| Formula | Symmetry | Case | Method | Remark | Result | measured |
|---|---|---|---|---|---|---|
| Zn3RhCa2 | R-3m | - | r2SCAN meta-GGA | - | bulk modulus B 74 GPa | - |
| NbHf7 | P-6m2 | no spin | r2SCAN meta-GGA | - | enthalpy of formation 0.07 eV per atom | - |
| (NH3OH)2C4O4N10·H2O | P21 | - | r²SCAN+rVV10 | - | energy of the self-trapped hole level above the valence band maximum 1.96 eV; self-trapping energy E_ST of a hole 0.91 eV | - |
| PtGeSe | Pca2_1 | - | HSE06+D3 | - | V/N 17.6 Å³ per atom | volume 18.24 Å³/atom (diffraction) |
| Al2Mo3C(310) surface | P4_132 | - | r2SCAN meta-GGA | - | γ_surf 2.38 J/m^2 | - |
| SnAc3Se2 | C2/c | - | r²SCAN+rVV10 | - | enthalpy of formation -1.79 eV per atom | - |
| TaZr7O16 | P1 | - | r2SCAN meta-GGA | - | calculated density 6.60 g/cc; decomposition energy ΔE_d (compound minus competing phases) 47 meV atom⁻¹; E_coh per atom 7.47 eV per atom | - |
| Fe5Si(01-11) surface | P-3m1 | - | r2SCAN meta-GGA | - | γ_surf 2.42 J/m^2 | - |
| Sb4S3(0001) surface | R-3m | - | rev-vdW-DF2 | - | γ_surf 0.20 J/m^2 | - |
| LiWO6As | Pna2_1 | - | derived from HSE06, and from the study of self-trapping (r²SCAN, with the carrier's self-interaction removed) | - | computed band gap E_g less the depth of the STH state 2.58 eV | - |
| BaRhSb2 | Cmcm | - | DFT (PBEsol) | - | calculated density 7.59 g/cc; decomposition energy ΔE_d (compound minus competing phases) -34 meV atom⁻¹; D(E_F) 0.49 per eV per atom | - |
| AlMg6Li2 | C2/m | - | r2SCAN meta-GGA | - | shear modulus G 21 GPa; elastic modulus 53 GPa | - |
| In3PtK(101) surface | Pnma | - | RPBE | relaxed again to a volume 12% larger than its try's | H adsorption energy (RPBE) -0.13 eV | - |
| WGd2O6 | P2_12_12_1 | - | HSE06, on the structure from r²SCAN | - | ε_inf 4.17 | - |
| ordered TiGe0.5Si1.5 | C222_1 | O at an interstitial site | r2SCAN meta-GGA | - | net cell magnetic moment change ΔM for one added O atom 0.00 μ_B | - |
| AuSr2N(010) surface | Cmcm | - | r2SCAN meta-GGA | - | WF 3.74 eV | - |
| Ta2ErN4 | Cmcm | - | r2SCAN meta-GGA | 4f levels left out | computed energy band gap 0.00 eV | - |
| ZrScN | P-6m2 | Mg at an interstitial site | r2SCAN meta-GGA | - | E_bind (single Mg interstitial) -2.19 eV; insertion voltage V_ins (one Mg atom added) -1.10 V; change in cell volume induced by one extra magnesium atom 16.3 Å^3; net cell magnetic moment change ΔM for one added Mg atom 1.48 μ_B | - |
| LaMgIn5 | P4/mmm | (112) surface | r2SCAN meta-GGA | - | WF 3.81 eV | - |
| Nb4Ta3Ag8AsO24 | I4/mmm | - | HSE06 hybrid DFT | - | computed energy band gap 2.72 eV | - |
| Pt5Y2Ge3 | Ibam | - | r2SCAN meta-GGA | - | enthalpy of formation -0.94 eV per atom | - |
| NbGe2 | P6222 | - | r²SCAN, quasi-harmonic to first order | - | r²SCAN orientation-averaged coefficient of linear thermal expansion at 300 K 9.6 ×10⁻⁶ K⁻¹; r²SCAN mean coefficient of linear thermal expansion (CLTE) between 300 and 1000 K 10.1 ×10⁻⁶ K⁻¹; r2SCAN-calculated mean Grüneisen constant at 300 K 1.78; r2SCAN thermal pressure coefficient at 300 K 4.32 MPa/K | - |
| FeCo4Al3 | P4/mmm | - | r2SCAN meta-GGA | - | calculated density 6.79 g/cc; decomposition energy ΔE_d (compound minus competing phases) 21 meV atom⁻¹; E_coh per atom 4.74 eV per atom; D(E_F) 0.23 per eV per atom | - |
| Ga12In8YLa11O48 | F222 | - | r²SCANh | - | V/N 13.4 Å³ per atom | - |
| LaMgNi8B2 | P6/mmm | - | r2SCAN meta-GGA | - | calculated density 7.50 g/cc; decomposition energy ΔE_d (compound minus competing phases) -13 meV atom⁻¹; E_coh per atom 4.94 eV per atom; D(E_F) 0.27 per eV per atom | - |
| ordered MgSe0.5S0.5 | R-3m | - | r2SCAN meta-GGA | - | shear modulus G 51 GPa; elastic modulus 124 GPa | - |
| Y4Al2O9 | P21/c | compare: mixture | RPBE against the same mixture relaxed again | - | RPBE energy relative to the mixture of competing phases -27 meV atom⁻¹ | - |
| Zr6N | P-31m | (11-21) surface | r²SCAN+rVV10 | - | WF 3.88 eV | - |
| BaGaF5 | P212121 | - | r2SCAN meta-GGA | - | V/N 13.9 Å³ per atom | volume 14.02 Å³/atom (diffraction) |
| ordered Mg0.5Cd0.25Zn0.25O | Pmn2_1 | - | r2SCAN meta-GGA | - | total magnetic moment per atom 0.00 Bohr magnetons per atom | - |
| ScBiTe3 | R3m | - | vdW-DF-cx | - | calculated density 6.76 g/cc; decomposition energy ΔE_d (compound minus competing phases) 23 meV atom⁻¹ | - |
| silicon monoselenide(010) surface | Cmc2_1 | - | r²SCAN+D4 | - | ionization energy 4.91 eV | - |